{"formula": "NiPt₂MnFe₂", "sg": "P4mm", "xc": "MACE-MPA-0 (machine-learned potential)", "remark": "not the ground state", "heat of formation [eV/atom]": -0.2}
{"formula": "AuPt₈NiRu₂", "sg": "Pmm2", "case": "2/2 SL", "xc": "PET-OMat-S (machine-learned potential)", "heat of formation [eV/atom]": 0.1}
{"formula": "Cr2NiB2", "sg": "Immm", "xc": "MACE-MPA-0 (machine-learned potential)", "heat of formation [eV/atom]": -0.4}
{"formula": "AlCu₂Nb", "sg": "P4/mmm", "xc": "GGA-PBEsol", "heat of formation [eV/atom]": -0.1}
{"formula": "B2 RhAl", "sg": "Pm-3m", "xc": "RPA@r2SCAN", "heat of formation [eV/atom]": -1.1, "experimental value": "formation enthalpy -212.7 kJ/mol (powder, direct synthesis calorimetry)"}
{"formula": "Al₂Co₂Ir₂FeHf", "sg": "P4̄m2", "xc": "r2SCAN-L", "remark": "doubtful: it includes the strain energy of another functional's geometry", "heat of formation [eV/atom]": -0.7}
{"formula": "Mn₄Sc₄Si₃Ge", "sg": "Pm", "xc": "r²SCAN", "heat of formation [eV/atom]": -0.7}
{"formula": "InTi₆Hf", "sg": "P6̄m2", "xc": "r²SCAN", "heat of formation [eV/atom]": 0.0}
{"formula": "CoWTaTi", "sg": "F4̄3m", "xc": "HSE", "heat of formation [eV/atom]": 0.0}
{"formula": "PtYSi₂", "sg": "Cmcm", "xc": "PET-OMAD-S (machine-learned potential)", "heat of formation [eV/atom]": -1.0}
{"formula": "ZnMg₃Se₂Te₂", "sg": "Pmm2", "xc": "GGA-PBEsol", "heat of formation [eV/atom]": -0.9}
{"formula": "Ta3Fe", "sg": "Cmcm", "xc": "PET-OMat-S (machine-learned potential)", "heat of formation [eV/atom]": 0.0}
{"formula": "Sc2Zr3Ti3P4", "sg": "Pmn21", "case": "2 + 2 superlattice", "xc": "r²SCAN", "heat of formation [eV/atom]": -1.1}
{"formula": "Pd₄Ni₃Mo", "sg": "P4̄m2", "xc": "BLYP", "remark": "doubtful: it includes the strain energy of another functional's geometry", "heat of formation [eV/atom]": 0.1}
{"formula": "RhNiW", "sg": "C2/m", "case": "2/2 SL", "xc": "WC", "remark": "doubtful: it includes the strain energy of another functional's geometry", "heat of formation [eV/atom]": -0.1}
{"formula": "Ga₂Cd₂O₅", "sg": "R3m", "xc": "MACE-MPA-0 (machine-learned potential)", "heat of formation [eV/atom]": -1.5}
{"formula": "MgSrBa₂S₄", "sg": "P2/m", "xc": "MACE-MPA-0 (machine-learned potential)", "heat of formation [eV/atom]": -1.8}
{"formula": "CaF2-type Al₂Pt", "xc": "WC", "heat of formation [eV/atom]": -0.9, "experimental value": "formation enthalpy -252 kJ/mol (quoted from the de Boer and Pretorius compilations)"}
{"formula": "NbTiC", "sg": "P3m1", "case": "3/3 SL", "xc": "GGA-PBEsol", "heat of formation [eV/atom]": -0.6}
{"formula": "HgZnAs₂P₂", "sg": "R3m", "case": "2/2 SL", "xc": "WC", "remark": "doubtful: it includes the strain energy of another functional's geometry", "heat of formation [eV/atom]": 0.2}
{"formula": "Ga₂Y", "sg": "C2/m", "xc": "vdW-DF-cx", "remark": "doubtful: it includes the strain energy of another functional's geometry", "heat of formation [eV/atom]": -0.6, "experimental value": "Ga2Y (P6/mmm): formation enthalpy -204 kJ/mol (give or take 0.024, by direct synthesis calorimetry)"}
{"formula": "AuPtBa₂", "sg": "R3m", "xc": "r²SCAN", "heat of formation [eV/atom]": -0.7}
{"formula": "PbSnRh", "sg": "Cmce", "case": "1/1 SL", "xc": "LDA", "remark": "doubtful: it includes the strain energy of another functional's geometry", "heat of formation [eV/atom]": -0.3}
{"formula": "Ta₂AsP", "sg": "Imm2", "case": "3/3 SL", "xc": "PET-OMat-S (machine-learned potential)", "heat of formation [eV/atom]": -0.7}